* LaMgCu2 in P63/mmc: r2SCAN bulk modulus B_0 59 GPa
* Fe7Ni5 in P4/mmm: r2SCAN bulk modulus B_0 189 GPa
* CaNiSi2O6 clinopyroxene: r2SCAN+U bulk modulus B_0 125 GPa; vs measured: bulk modulus = 124 GPa (single crystal, single-crystal X-ray P-V data to 7.76 GPa)
* BiSc3Te2 in R-3m: r2SCAN bulk modulus B_0 66 GPa